rhombohedral LuAu<sub>3</sub>Al<sub>7</sub> (R-3c), under uniaxial strain of +1% in the [11-20] direction by r2SCAN => mean transverse strain -0.274 %
rhombohedral Hf<sub>2</sub>Zr<sub>3</sub>C<sub>5</sub> (R-3m), under uniaxial strain of -0.5% in the [1-100] direction by PBEsol => volume 12.5 Å³ per atom
orthorhombic Ge<sub>3</sub>Si<sub>5</sub> (Cmm2), at 6 GPa by GW (G0W0 from PBE) => calculated smallest direct gap 0.709 eV
rhombohedral InGa<sub>4</sub>P<sub>4</sub>Sb (R3m), keeping the InGa<sub>4</sub>As<sub>4</sub>Sb lattice by PBEsol => mean distance to the nearest neighbour 2.469 Å, mean distance from the P site to its 4 nearest neighbours 2.506 Å
hexagonal MoSSe (P6<sub>3</sub>mc) by optB88-vdW => volume 19.7 Å³ per atom
cubic MnCoNiGe (F-43m) by PET-OMat-S (machine-learned potential) (remark: without LO-TO splitting) => top optical phonon 249 cm⁻¹
tetragonal Hf<sub>3</sub>Nb<sub>2</sub>O<sub>10</sub> (I4/mmm) by MACE-MPA-0 (machine-learned potential) => volume 10.8 Å³ per atom
W3SnS5Se3 (P3m1), -4.5% uniaxial strain along [11-20], other dimensions held by LDA => density of states within about 0.4 eV of the Fermi level 0.170 states/eV per atom
w-BN (P6<sub>3</sub>mc), biaxial ε<sub>∥</sub> = -1%, (10-10) plane by PBE => volume 5.9 Å³ per atom [lab value: unstrained BN (F-43m): volume = 5.91 Å³/atom (diffraction)]
Pb2SeTe (R-3m) by PBEsol => volume 30.7 Å³ per atom
β-Sn<sub>3</sub>N<sub>4</sub>, biaxial ε<sub>∥</sub> = +3%, (0001) plane by PBEsol => lowest optical phonon at the zone centre (negative if imaginary) 56.45 cm⁻¹
fluorite-type PtAl<sub>2</sub> by PBE (remark: without LO-TO splitting) => top optical phonon 286 cm⁻¹